1. rhombohedral ordered Sc0.4In0.6N in R3m, rhombohedral, (11-20) slab, film thickness 3.5 Å: HISS calculated bandgap energy 2.6 eV
2. tetragonal Cs2GeCl5Br in I4mm, tetragonal, (100) slab, film thickness 7.3 Å: r2SCAN calculated bandgap energy 2.5 eV
3. Mn in P63/mmc, (0001) surface, 15.9 Å film: HSE06 calculated bandgap energy 0.0 eV [expt.: bulk Mn (P4132): band gap 0 eV (a metal, no gap)]
4. tetragonal Pd5Au4Bi in P4/mmm, tetragonal: r2SCAN calculated bandgap energy 0.0 eV
5. HfZr5S2Se10 in P1: evGW0@r²SCAN calculated bandgap energy 1.2 eV
6. RhNiP in P4/nmm, (100) surface, 8.7 Å film: HSE06 calculated bandgap energy 0.0 eV
7. orthorhombic La3Bi2Te in Immm, orthorhombic, (010) slab, film thickness 9.8 Å: r²SCAN+D3(BJ)-ATM+SOC calculated bandgap energy 0.0 eV
8. scheelite-type lithium scandium tetrafluoride, (001) slab, film thickness 5.0 Å: r²SCAN+rVV10 calculated bandgap energy 7.4 eV
9. orthorhombic IrCo6Ni5 in Immm, orthorhombic: LDA calculated bandgap energy 0.0 eV
10. tetragonal LaAu2ZnAl in I-4m2, tetragonal: r2SCAN calculated bandgap energy 0.0 eV
11. tetragonal Nb5Mo4 in I4/mmm, tetragonal, (101) slab, film thickness 12.1 Å: HSE06 calculated bandgap energy 0.0 eV
12. orthorhombic aluminum oxide chloride (AlOCl) in Pca21, orthorhombic, nanosheet, N = 2 layers: rVV10 calculated bandgap energy 3.9 eV
13. tetragonal EuRh2Ge2 in I4/mmm, tetragonal, (100) slab, film thickness 8.2 Å: HSEsol calculated bandgap energy 0.0 eV
14. Ni4Au2Sn7 in C2/m, (100) surface, 13.2 Å film: vdW-DF2 calculated bandgap energy 0.0 eV
15. Lu2C3N6 in R32: HSE06 calculated bandgap energy 5.0 eV
16. MgZr2, (10-11)-oriented slab, approx. thickness 14 Å, Cd instead of the outermost Mg: HSE06 calculated bandgap energy 0.0 eV
17. tetragonal Mg2ScCu in I4/mmm, tetragonal, (100) slab, film thickness 11.1 Å: r2SCAN calculated bandgap energy 0.0 eV
18. tetragonal PtAu3 in P4/mmm, tetragonal, (110) slab, film thickness 8.1 Å: r2SCAN calculated bandgap energy 0.0 eV
19. cubic ScPtAgZn in F-43m, cubic: SCAN+rVV10 calculated bandgap energy 0.0 eV
20. hexagonal YCuSi in P-6m2, hexagonal, (11-20) slab, film thickness 16.3 Å: HSE06 calculated bandgap energy 0.0 eV
21. monoclinic Ru3Pt2Ni in Cm, monoclinic: HSE03 calculated bandgap energy 0.0 eV
22. Mg6InBi5 in P-1: HSE06 calculated bandgap energy 0.0 eV
23. SrPd4Bi2, (001)-oriented slab, ~11 Å thick, indexed on the ordered crystal's axes, outermost Bi replaced by Sb: HSE03 calculated bandgap energy 0.0 eV
24. Ta2WB2, (100)-oriented slab, ~12 Å thick, indexed on the ordered crystal's axes, outermost Ta replaced by Nb: HSE06 calculated bandgap energy 0.0 eV